First-principles data

Zn4V2O9 (P2_1)
functional: r²SCAN
atomic volume: 12 Å3/atom
measured: volume = 12.17 Å³/atom (diffraction)

Mn3Ni20P6 (Fm-3m)
functional: r²SCAN
atomic volume: 11 Å3/atom

Hf10In3Sb3 (Fmm2)
functional: r2SCAN+rVV10
atomic volume: 21 Å3/atom

Ba11Sr4ScO16 (I4/mmm)
functional: r2SCAN0
atomic volume: 19 Å3/atom

ZrAs4O12 (Pbcn)
functional: r²SCAN
atomic volume: 17 Å3/atom

Ba2Zr3MoF20 (P1)
functional: r²SCAN
atomic volume: 15 Å3/atom

Li2BaP2 (I4/mmm)
functional: r²SCAN
atomic volume: 20 Å3/atom

Sr5Hg3 (I4/mcm)
functional: r²SCAN
atomic volume: 37 Å3/atom

Zr27Ti9BN36 (Cm), ISPIN = 1
functional: r²SCAN
atomic volume: 11 Å3/atom

Na5YO4 (Immm)
functional: r²SCAN
atomic volume: 14 Å3/atom

NaBeAs (P6_3/mmc)
functional: r²SCAN
atomic volume: 19 Å3/atom
measured: volume = 18.85 Å³/atom (diffraction)

SrSbSe3 (P2_12_12_1)
functional: r2SCAN+rVV10
atomic volume: 27 Å3/atom

SmAu2Zn9 (I4_1/amd)
functional: r²SCAN
atomic volume: 16 Å3/atom

Ag16BiGa7Al8S32 (I-4)
functional: r2SCANh
atomic volume: 22 Å3/atom

Zn2SnS4 (I-42m)
functional: r2SCAN+rVV10
atomic volume: 22 Å3/atom

Sm2InTe (Cmcm)
functional: r2SCAN+rVV10
atomic volume: 30 Å3/atom

ordered Hf0.2Zr0.8C (I4/mmm)
functional: GGA-PBEsol
atomic volume: 13 Å3/atom

Ge3Te4 (R-3m)
functional: optB88-vdW
atomic volume: 28 Å3/atom

Sr9In4H (I4/m)
functional: r2SCAN+rVV10
atomic volume: 36 Å3/atom

Ca2Nb5O9 (P4/mmm)
functional: r²SCAN
atomic volume: 13 Å3/atom

Sr16Y7Bi8RhO48 (P-1)
functional: r2SCANh
atomic volume: 15 Å3/atom

V2Rh5Ge (P4/mmm)
functional: r²SCAN
atomic volume: 14 Å3/atom

NaBiO2 (C2/c)
functional: HSE06
atomic volume: 16 Å3/atom
measured: volume = 15.60 Å³/atom (diffraction)

V18Mo18C17O (P3m1), ISPIN = 1
functional: r²SCAN
atomic volume: 12 Å3/atom